Calculated properties

Within HSE06 hybrid DFT, LaNi9In2 (space group P4/mbm, No. 127) is found to have a calculated band gap of 0.00 eV. Within LDA+U, SrSiV2O8 (space group P-3, No. 147) is found to have a calculated band gap of 3.37 eV. Within HSE06 hybrid DFT, the Mg4GaSn5(110) surface (space group P4/mmm, No. 123) (9.4 Å thick film) is found to have a calculated band gap of 0.00 eV. the Ni3CuAl2(101) surface (space group P4/mmm, No. 123) (8.2 Å thick film) was studied in r2SCAN+rVV10, where its calculated band gap equals 0.00 eV. Within HSE06 hybrid DFT, YAgSSe (space group R-3m, No. 166) is found to have a calculated band gap of 2.42 eV. the CrRu2(010) surface (space group Pnma, No. 62) (4.0 Å thick film) was studied in GGA-PBEsol, where its calculated band gap equals 0.00 eV. Within r2SCAN meta-GGA, TiAuCu2 (space group Fm-3m, No. 225) is found to have a calculated band gap of 0.00 eV. PdPt3Si8 (space group C2/m, No. 12) was studied in HISS, where its calculated band gap equals 0.00 eV. Within HSE06 hybrid DFT, YPtAg (space group Cmcm, No. 63) is found to have a calculated band gap of 0.00 eV. Nb2Pd (space group Fmmm, No. 69) was studied in optB86b-vdW, where its calculated band gap equals 0.00 eV. Within r2SCAN meta-GGA, A15 Nb3Ge (space group Pm-3n, No. 223) is found to have a calculated band gap of 0.00 eV. Experiment gives it a band gap of 0 eV (A15, a metal, no gap). the Cd3ZnSe3Te(010) surface (space group Cm, No. 8) (10.7 Å thick film) was studied in HISS, where its calculated band gap equals 2.60 eV. the HgGaSbTe(11-20) surface (space group R3m, No. 160) (11.1 Å thick film) was studied in MS0, where its calculated band gap equals 0.67 eV. Within HSEsol, the LaCo2AsN(100) surface (space group Cmcm, No. 63) (7.5 Å thick film) is found to have a calculated band gap of 0.00 eV. Measurements on bulk LaCo2AsN (Cmcm) find a band gap of 0 eV (metallic, no gap). Within DD-r2SCANH, K3InF4 (space group R3m, No. 160) is found to have a calculated band gap of 5.52 eV. the La2Sb(101) surface (space group P4/nmm, No. 129) (16.4 Å thick film) was studied in mBEEF, where its calculated band gap equals 0.00 eV. Experimentally, bulk La2Sb (I4/mmm) has a band gap of 0 eV (a metal, no gap).